First-principles data

[PET-MAD-S 1.6 (machine-learned potential)] C₅Hf₂Mo₂Nb₂ (space group Cm), -1.6% biaxial strain in the (001) plane: ΔE vs. the undeformed cell = 8.282 meV/atom, average in-plane normal stress (+ tensile, − compressive) = -6.836 GPa
[PBE] Si₄TiW (space group Amm2), -0.8% biaxial strain in the (001) plane: V/N = 14.0 A^3/atom
[SevenNet-0 (machine-learned potential)] Ca3MgO4 (space group P4/mmm): c44 = 72.15 GPa, Poisson's ratio (Hill) = 0.234, longitudinal sound velocity vl (polycrystalline) = 7.830 km/s, polycrystalline shear wave velocity = 4.615 km/s, Debye temperature derived from elastic moduli = 644.6 K
[r2SCAN] CCr₂NNb₂ (space group P4mm), -1.5% biaxial strain in the (001) plane: a-axis length = 3.000 angstrom, length of lattice vector c = 7.368 angstrom, mass density = 7.907 g/cc, mean nearest-neighbour distance = 2.076 angstrom, minimum first-shell coordination distance d_min of N = 2.027 angstrom, maximum first-shell N–neighbour separation r_max = 2.336 angstrom
[RPBE] LaLuO₃ (space group P3m1): formation energy from the elements = -3.32 eV atom⁻¹
[PBEsol] Ge₃Ni₂Pt₂Si (space group Pm): formation energy from the elements = -0.49 eV atom⁻¹
[r2SCAN] TiSnS4 (space group P3m1): calculated electronic band gap = 0.60 eV
[PBE] ordered Ge₀.₇₅Si₀.₂₅ (space group P3̄m1): calculated electronic band gap = 0.19 eV
[PET-OMat-S (machine-learned potential)] Bi2InN3 (space group P-3m1): lowest q = 0 optical phonon frequency ν_opt (minus sign if imaginary) = -146.3 cm-1
[AM05] CuPt-ordered Ga2PAs (space group R3m): V/N = 21.8 A^3/atom
[PBE+D3(BJ)] γ-CuBr (space group F-43m), +2% uniaxial strain along [111], other dimensions held (remark: without LO-TO splitting): highest-frequency Γ mode without LO–TO splitting = 146 cm-1; vs observed: unstrained CuBr (F-43m): highest zone-centre phonon 138 cm⁻¹ (single crystal, 80 K, Raman)
[PBE] CdMgTe₄Zn₂ (space group Pmm2), +4.5% uniaxial strain along [010], other dimensions held: ΔE vs. the undeformed cell = 11.74 meV/atom, uniaxial stress (tension positive) = 2.595 GPa
[r2SCAN] Ge₂InSbTe₅ (space group P3m1), P3m1 order with 40% unlike pairs: electronic DOS in a window of about ±0.4 eV centered on the Fermi energy = 0.229 states/eV per atom
[MACE-MPA-0 (machine-learned potential)] AsBiRb₆ (space group P4/mmm): V/N = 42.4 A^3/atom
[MACE-MPA-0 (machine-learned potential)] HfNb₃O₈ (space group Pmmm) (remark: without LO-TO splitting): highest-frequency Γ mode without LO–TO splitting = 627 cm-1
[PBE] ZrCo2H4 (space group I41/a): formation energy from the elements = -0.21 eV atom⁻¹
[PBEsol] OS₃Zn₄ (space group Cm), -1.2% biaxial strain in the (010) plane: calculated electronic band gap = 0.72 eV
[PET-OMat-S (machine-learned potential)] NiAs-type ScTe, +1% biaxial strain in the (0001) plane (remark: without LO-TO splitting): highest-frequency Γ mode without LO–TO splitting = 216 cm-1
[PBE+D3] In2GaAl3N6 (space group Cm), +1.5% shear strain between [100] and [010]: me* = 0.21 m_e
[r2SCAN] Be₃S₃SeZn (space group R3m): Debye temperature derived from elastic moduli = 513.5 K
[SevenNet-l3i5 (machine-learned potential)] O₆SnSr₂Ti (space group Pmm2): lowest q = 0 optical phonon frequency ν_opt (minus sign if imaginary) = -141.0 cm-1
[HSE06@PBE] SnCdO2 (space group P4mm): calculated lowest direct band-gap energy E_dir = 1.467 eV
[rev-vdW-DF2] AgF (space group I4/mmm): V/N = 15.6 A^3/atom; vs observed: AgF (Fm-3m): volume 14.89 Å³/atom (diffraction)
[r2SCAN] AgLiO₄S (space group P6₃): me* = 0.61 m_e
[PBE] Co₃GeSi₂Ti₃ (space group P6̄2m), +1% uniaxial strain along [1-100]: total magnetic moment per atom = 0.03 μB/atom
[MACE-MPA-0 (machine-learned potential)] SnGe4S5 (space group Cm): formation energy from the elements = -0.25 eV atom⁻¹
[r2SCAN] O₅SnW (space group Pm), +1.5% biaxial strain in the (010) plane: V/N = 14.0 A^3/atom
[MACE-MPA-0 (machine-learned potential)] high tridymite (O₂Si), -2% uniaxial strain along [1-100]: V/N = 17.2 A^3/atom; vs observed: unstrained O2Si (P63/mmc): volume 15.23 Å³/atom (diffraction)
[BLYP] AlB2-type B₂Mg (remark: without LO-TO splitting): highest-frequency Γ mode without LO–TO splitting = 684 cm-1
[rev-vdW-DF2] GeSb₂Se₄ (space group R3m): calculated electronic band gap = 0.23 eV
[r2SCAN] AlTi (space group P6̄m2), +1.6% biaxial strain in the (11-20) plane, other dimensions held: lowest q = 0 optical phonon frequency ν_opt (minus sign if imaginary) = 172.4 cm-1
[PW91+U] Cr₂MnS₄ (space group C2/m): maximum site-projected spin moment = 4.341 μB; vs observed: Cr2MnS4 (Fd-3m): ordered moment 4.7 μB (for Mn, at 4.2 K, by neutron diffraction)